{"compound": "SnPbTe2", "space_group": "P4/mmm", "system": "+1.5% uniaxial strain along [100]", "method": "DFT-PBEsol", "remark": "without LO-TO splitting", "top zone-centre optical mode [1/cm]": 87, "experiment": "unstrained Pb0.5Sn0.5Te (alloy, cubic rocksalt, Fm-3m): highest zone-centre phonon = 29.04 cm⁻¹ (5 K, inelastic neutron scattering)"}